Calculated properties

Task: estimate the r2SCAN result for Tm$_2$AlSi$_2$ in Immm, #71.
Answer: V/N 19.4 Å3/atom
In the lab, Tm2AlSi2 (Immm) shows a volume of 19.32 Å³/atom (diffraction).

Q: What does PBEsol give for L12 TiCo$_3$ in Pm$\bar{3}$m, #221?
A: The V/N is 11.0 Å3/atom.
As measured, it has a volume of 11.80 Å³/atom (diffraction).

Task: estimate the r2SCAN result for δ′-SrSiO3 in P21/c.
Answer: V/N 13.7 Å3/atom
In the lab, SrSiO3 (C2/c) shows a volume of 14.87 Å³/atom (293 K, diffraction).

Q: What does PBEsol give for FeCo$_3$B$_4$ in Pm, #6?
A: The V/N is 7.6 Å3/atom.

Task: estimate the r2SCAN result for La$_4$Zn$_3$O$_9$ in P2$_1$/c, #14.
Answer: V/N 15.8 Å3/atom

Q: What does r²SCAN+rVV10 give for CuGa$_5$Se$_8$ in C2, #5?
A: The V/N is 23.5 Å3/atom.

Task: estimate the r2SCAN result for Zn$_2$BeO$_3$ in Imm2, #44.
Answer: V/N 9.9 Å3/atom

Q: What does r²SCAN+rVV10 give for Cr$_3$TiTe$_8$ in R$\bar{3}$m, #166?
A: The V/N is 27.0 Å3/atom.

Q: What does r2SCAN give for Ba$_4$Sn$_3$O$_{10}$ in Cmce, #64?
A: The V/N is 16.4 Å3/atom.

Task: estimate the HSE06 result for Ag$_{16}$Ge$_7$O$_{21}$(CO$_3$) in P1, #1 (spin-paired calculation).
Answer: V/N 14.6 Å3/atom

Q: What does r2SCAN give for Er2Si2O7 in P21/c?
A: The V/N is 12.6 Å3/atom.
Measurements on Er2Si2O7 (P21/c) find a volume of 12.69 Å³/atom (diffraction).

Q: What does r2SCAN give for SrMg$_3$Ga$_2$ in C2/m, #12?
A: The V/N is 24.0 Å3/atom.